DFT results

| compound | space group | system | theory | remark | bulk modulus [GPa] | measured |
|---|---|---|---|---|---|---|
| CdZn3SSe3 | R3m | - | DFT-PBEsol | - | 64 | - |
| InGa3Se4 | P3m1 | - | PET-MAD-S 1.6+D3(BJ) (machine-learned potential) | - | 31 | - |
| LiAlC | #194 | - | DFT-PBE | - | 72 | - |
| In2GaAlS6 | #146 | - | SevenNet-0 (machine-learned potential) | - | 64 | - |
| WZ InP | - | - | MACE-MPA-0 (machine-learned potential) | - | 65 | InP (F-43m): bulk modulus 71.1 GPa |
| YAlO3 | #167 | - | DFT-PBEsol | doubtful: the cell is unstable against strain in DFT | 201 | YAlO3 (Pnma): bulk modulus 192 GPa (isothermal equation of state from diffraction to 8.8 GPa) |
| SrCaZr2O6 | #25 | - | SevenNet-l3i5 (machine-learned potential) | - | 117 | - |
| TiNbCN | #123 | - | DFT-PBEsol | - | 308 | - |
| fluorite HfO2 | - | - | DFT-PBEsol | - | 272 | HfO2 (PbCl2 type, Pnma): bulk modulus 340 GPa |
| TiAlCu2 | #99 | - | MACE-MPA-0 (machine-learned potential) | - | 127 | - |
| NaCl-type SrS | - | - | DFT-PBE | - | 49 | bulk modulus 58 GPa |
| Ru4Ge3Pb | #146 | - | PET-OMat-S (machine-learned potential) | - | 151 | - |
| Pt3Co5Si8 | Cm | - | PET-OMat-S (machine-learned potential) | - | 183 | - |
| TlScSSe | #160 | - | SevenNet-l3i5 (machine-learned potential) | - | 43 | - |
| HfTaSi2 | #47 | - | PET-OMat-S (machine-learned potential) | - | 150 | - |
| InGaAlP3 | #156 | - | PET-OMat-S (machine-learned potential) | - | 71 | - |
| PbP | #225 | under an applied pressure of 4 GPa | WC | - | 85 | - |
| TiCuAl2 | #123 | - | MACE-MPA-0 (machine-learned potential) | - | 127 | - |
| Ce2CoAgIn | #26 | - | MACE-MPA-0 (machine-learned potential) | - | 66 | - |
| VO2 | #225 | - | PET-OMat-S (machine-learned potential) | - | 263 | VO2 (monoclinic M1, P21/c): bulk modulus 194 GPa (single crystal, 300 K, single-crystal XRD equation of state) |
| GeSi5 | #119 | - | GFN1-xTB (tight binding) | - | 83 | - |
| HgZnSeTe | R3m | - | RPBE | - | 38 | - |
| In2AlN3 | #186 | - | SevenNet-0 (machine-learned potential) | - | 142 | - |
| HfSi7C8 | Pm | - | PET-OMAD-S (machine-learned potential) | - | 198 | - |